crystal  space group  system  experimental value  method  remark  theoretical band gap [eV]
CaB₆  Pm-3m  -  band gap 1.0 eV  LDA  -  0.0
CaAg  Cmcm  (001) facet, 11.7 Å thick film  -  WC  -  0.0
YSc₂N₃  -  (110) film, ~9 Å slab cut parallel to the {100} planes of the cubic parent structure  -  PBEsol  -  0.0
Ga₂AlAs₂Sb  P3m1  (11-20) facet, 6.2 Å thick film  -  HSE06  -  0.8
SnSi₂CGe₂  Imm2  (100) facet, 3.6 Å thick film  -  LDA  -  0.9
Al4PAsSb2  Cm  (010) surface, 10.4 Å film  -  HSE06  -  1.1
ordered Si₀.₂₅Ge₀.₇₅  Imm2  -  -  LDA  doubtful: so small a gap may close between the k-points  0.0
SnSeS  P1  sheet, 1L  SnSeS (alloy, P-3m1): band gap 1.59 eV (nanostructure, diffuse reflectance)  HSE06@PBE  -  1.8
GaAlNAs  R3m  (11-20) surface, 5.3 Å film  -  PBE  -  0.6
SnGePCl  Pmn2₁  sheet, 1L  -  HSE06@PBE  -  1.6
C₄Si  R-3m  (10-11) facet, 4.8 Å thick film  -  HSE06  -  0.0
TaSn₂S₃Se₃  Cm  sheet, 2 monolayers  -  PBE+D3(BJ)  -  0.0
rutile SnO₂  -  (001) facet, 6.4 Å thick film  bulk SnO2 (P42/mnm): band gap 3.54 eV  HSE06@PBE  -  2.4
AgP₂BiSe₆  R-3  sheet, 3 monolayers  AgP2BiSe6 (R-3): band gap 1.6 eV (an indirect gap, at 20 K, by optical transmission, on a thin flake)  LDA  -  1.2
Li₂O  Fm-3m  -  band gap 8.0 eV  GW (G0W0@PBEsol)  -  7.4
BaSrTi2O6  Fm-3m  -  BaSrTi2O6 (alloy, Pm-3m): band gap 3.46 eV (film, optical absorption edge)  HSE03  -  3.1
AlTaO₄  C2/m  -  -  PBE  -  4.2
ordered Ta₀.₅Nb₀.₅S₂  Cm  sheet, 1L  -  PBE+D3(BJ)  -  0.0
B3N2As  Imm2  -  -  PBE  doubtful: the gap is so narrow that the bands may be crossed or inverted  0.0
CdSbS₂Cl  Pnma  -  -  PBE  -  1.6
CsPbBrCl₂ perovskite  P4/mmm  -  CsPbBrCl2 (alloy, Pnma): band gap 2.88 eV  r²SCAN  -  2.1
CdSe  -  (10-10) film, roughly 8 Å in thickness, outermost Se sites occupied by S  -  HSE06  -  2.4
MgCdSn₂O₆  R3  -  -  HSE06@PBE  -  3.0
ordered In₀.₅Al₀.₅Sb  P3m1  -  -  PBEsol  -  0.4
Te11Se  C2  (001) surface, 17.7 Å film  -  HSE06+D3(BJ)  -  0.0
Sc₂InAl₂N₅  Cm  -  -  vdW-DF-cx  -  1.6
TiW  P2₁/m  (001) facet, 20.5 Å thick film  -  PBE  -  0.0
ZrGeO₄  I4₁/a  (001) facet, 10.5 Å thick film  -  LDA  -  3.8
LiTaO3  C2/m  -  LiTaO3 (R3c): band gap 4.6 eV  mBJ  -  5.7
WTi₅C₆  C2/m  (100) facet, 19.2 Å thick film  -  PBE  -  0.0
In2SeS  C2/m  -  -  LAK  -  1.2
Sc₂In  P6₃/mmc  (10-10) facet, 8.6 Å thick film  -  PBEsol  -  0.0